| Formula | Symmetry | System | Functional | Remark | Result | experiment |
|---|---|---|---|---|---|---|
| In6NP4As | R3 | - | HSE06 | - | calculated smallest valence-to-conduction band gap at the same k-point 0.490 eV | - |
| Be2Sn2BiSb3 | C2 | - | TM | doubtful: the gap is so narrow that the bands may be crossed or inverted | calculated smallest valence-to-conduction band gap at the same k-point 0.277 eV | - |
| Sb2Se2Te | R-3m | - | rev-vdW-DF2 | - | mean atomic volume 28.8 Å³/atom | Sb2Se2Te (R3m): volume = 28.79 Å³/atom (diffraction) |
| InAlB2Sb4 | Pmm2 | - | PET-MAD-S 1.6 (machine-learned potential) | - | mean atomic volume 24.5 Å³/atom | - |
| GaAl3P2Bi2 | R3m | +1.5% biaxial strain in the (0001) plane | LDA | - | mean atomic volume 25.6 Å³/atom | - |
| Ra2ZnTeO6 | Fm-3m | - | LDA | - | bulk modulus B 137 GPa | - |
| ZrSe5 | Cmcm | -0.8% [001] uniaxial strain | PET-OMAD-S+D3(BJ) (machine-learned potential) | - | frequency of the lowest Γ-point optical mode (negative values denote imaginary frequencies) 32.07 cm⁻¹ | - |
| AuSn2 | R-3m | - | MS2 | doubtful: it includes the strain energy of another functional's geometry | formation energy -0.16 eV per atom | AuSn2 (ε, Pbca): formation enthalpy = -42.43 kJ/mol (273 K) |
| nickel gallium sulfide | C2/m | - | rVV10 | - | maximum atom-resolved spin moment 1.201 μB | - |
| Zr2VC3 | P4/mmm | - | r2SCAN+SOC | - | mean atomic volume 11.8 Å³/atom | - |
| SrGe2Br6 | C2/m | - | rVV10 | - | formation energy -1.37 eV per atom | - |
| hafnium dioxide | P4_2/nmc | - | PBEsol | without LO-TO splitting | highest phonon wavenumber at q = 0 (without LO–TO splitting) 674 cm⁻¹ | HfO2 (P21/c): highest zone-centre phonon = 773 cm⁻¹ (Raman scattering) |
| KInSe2 | I-4m2 | - | PBEsol | - | bulk modulus B 30 GPa | - |
| AgCr2BiF8 | I422 | - | LDA | - | calculated bandgap energy 0.99 eV | - |
| HgHfCl6 | R-3 | +1.5% [0001] uniaxial strain | PBEsol | - | mean atomic volume 25.1 Å³/atom | - |
| TiPtAl | P6_3/mmc | +2.4% [11-20] uniaxial strain, lateral dimensions fixed | rev-vdW-DF2 | - | near-Fermi-level density of states (DOS, window half-width ≈ 0.2 eV) 0.707 states/eV per atom | - |